DFT results

We ran PET-OMAD-S (machine-learned potential) on In₂B₄P₃Sb₃ (P3m1) and found that its Voigt–Reuss–Hill shear modulus is 14.69 GPa, its Hill-averaged Young's modulus is 41.29 GPa, its second-order elastic constant C11 is 122.4 GPa, its second-order elastic constant C12 is 42.27 GPa, its second-order elastic constant C13 is 46.47 GPa and its second-order elastic constant C33 is 138.5 GPa.
We ran MACE-MPA-0 (machine-learned potential) on W₆Nb (C2/m) (remark: without LO-TO splitting) and found that its highest-frequency Γ mode without LO–TO splitting is 239 cm-1.
We ran GW (G0W0 from r²SCAN) on ordered GaSe₀.₆₂₅S₀.₃₇₅ (P3m1) (at 1 GPa) and found that its calculated min. direct gap is 2.337 eV.
When MnMg₃O₄ (Pmmm) (biaxially strained by +1.6% in the (010) plane) is calculated with DFT-LDA, the maximum local spin moment is 4.053 Bohr magnetons, the spin-orbit-induced magnetic anisotropy energy (positive for an easy axis) is 0.012 meV/atom, the MCA energy density (+ easy axis, − easy plane) is 0.210 MJ/m³, the orbital moment of the most magnetic element is 0.003 Bohr magnetons, the strain energy is 4.411 meV/atom and the average in-plane stress (tensile positive) is 4.562 GPa.
We ran DFT (PBEsol) on RuCoAs (F4̄3m) and found that its second-order elastic constant C12 is 163.1 GPa, its second-order elastic constant C44 is 37.02 GPa, its maximum local spin moment is 0.314 Bohr magnetons, its ν_VRH is 0.392, its isotropic aggregate V_P is 5.513 km s⁻¹ and its transverse sound velocity v_t of the polycrystalline aggregate is 2.326 km s⁻¹.
We ran r2SCAN meta-GGA on AlCu₃Pt₄ (I4/mmm) (biaxially strained by +2% in the (001) plane) and found that its unit-cell parameter a is 4.063 Å, its cell parameter along the c axis is 13.26 Å, its ρ is 15.15 g/cc, its average nearest-neighbor distance ⟨d_NN⟩ is 2.611 Å, its minimum first-shell distance around Cu is 2.606 Å and its maximum distance from Cu to its first-shell neighbors is 2.873 Å.
We ran r²SCANh on magnesium acetylide (P4₂/mnm) (biaxially strained by -1.5% in the (100) plane) and found that its calculated min. direct gap is 3.808 eV.
When FeLuC₂ (P4/nmm) is calculated with HSE06 hybrid DFT, the calculated bandgap is 0.00 eV.
When double perovskite La₂MgGeO₆ (biaxially strained by -3% in the (0001) plane) is calculated with WC, the calculated bandgap is 4.21 eV.
When Pb4SbAsBr2 (I-4m2) is calculated with LAK (remark: doubtful: it includes the strain energy of another functional's geometry), the heat of formation is -0.52 eV/atom.
We ran optB88-vdW on Cd₆W (Fm3̄m) and found that its ν_VRH is 0.299, its isotropic aggregate V_P is 3.855 km s⁻¹, its transverse sound velocity v_t of the polycrystalline aggregate is 2.063 km s⁻¹ and its Debye temperature from elastic wave velocities is 246.0 K.
When HgCd₃SeS₃ (Amm2) is calculated with HSE06 hybrid DFT, the calculated bandgap is 1.28 eV.
When CdPtIr₅La₂ (Cm) (at 10 GPa) is calculated with DFT (PBEsol), the electronic DOS in a window of about ±0.2 eV centered on the Fermi energy is 0.894 states/eV per atom.
We ran DFT (PBEsol) on Ag₆Au₂Mn (P1̄) (-1% [100] uniaxial strain) and found that its electronic DOS in a window of about ±0.2 eV centered on the Fermi energy is 0.354 states/eV per atom, its spin polarisation of the electronic states near the Fermi level is -19.67 %, its maximum local spin moment is 4.076 Bohr magnetons, its strain energy is 0.374 meV/atom and its tension-positive uniaxial stress is -0.638 GPa.
We ran HSE06 hybrid DFT on Cs4Au2PBi (Amm2) and found that its ρ is 5.958 g/cc, its average nearest-neighbor distance ⟨d_NN⟩ is 3.086 Å, its unit-cell parameter a is 7.209 Å, its b is 11.49 Å and its cell parameter along the c axis is 7.840 Å.
When CTe14 (R-3m) is calculated with HSE06+D3, the ρ is 4.811 g/cc, the average nearest-neighbor distance ⟨d_NN⟩ is 2.564 Å, the unit-cell parameter a is 12.67 Å, the cell parameter along the c axis is 13.40 Å and the mean first-shell distance ⟨R⟩ for the Te site is 2.667 Å.
When tetrataenite (NiFe) (at 2 GPa) is calculated with DFT (PBEsol), the magnetic moment per atom is 1.56 Bohr magnetons per atom. Experimentally, Fe0.5Ni0.5 (alloy, Fm-3m) at ambient pressure has a saturation moment per atom of 1.69 μB (experimental value quoted from Swartzendruber et al.).
When In₄AgNi₃ (Im3̄m) is calculated with DFT-LDA, the electronic DOS in a window of about ±0.2 eV centered on the Fermi energy is 0.393 states/eV per atom.
When V3Ru2Fe2 (C2/m) (spins parallel) is calculated with DFT (PBEsol), the magnetic moment per atom is 0.30 Bohr magnetons per atom.
When HfOSe (P4/nmm) (biaxially strained by -0.75% in the (110) plane) is calculated with HSE06 hybrid DFT, the calculated bandgap is 1.57 eV.
When Ni₂PtPd₅Co₄ (P1) (P1 ordering, 40% unlike pairs) is calculated with HSE06 hybrid DFT (remark: doubtful: the cells may be in different spin or electronic states, so their differences needn't come from the stated change), the magnetic moment per atom is 1.03 Bohr magnetons per atom.
When Ni₄PtFe (C2/m) (under +3.6% shear between [001] and [010]) is calculated with DFT (PBEsol), the magnetic moment per atom is 0.94 Bohr magnetons per atom.
We ran r2SCAN meta-GGA on V₄C₂InSn (P6̄m2) (cell parameters taken from V₄C₂SnGe) and found that its electronic DOS in a window of about ±0.2 eV centered on the Fermi energy is 0.606 states/eV per atom, its Voigt–Reuss–Hill shear modulus is 103.8 GPa, its Hill-averaged Young's modulus is 266.2 GPa, its second-order elastic constant C11 is 295.0 GPa, its second-order elastic constant C12 is 101.4 GPa and its second-order elastic constant C13 is 186.4 GPa.
We ran AM05 on AgZr₂Hf (P4/mmm) (+2% biaxial (110) strain at constant perpendicular cell length) and found that its electronic DOS in a window of about ±0.2 eV centered on the Fermi energy is 0.891 states/eV per atom and its average v_F is 2.616 10⁵ m/s.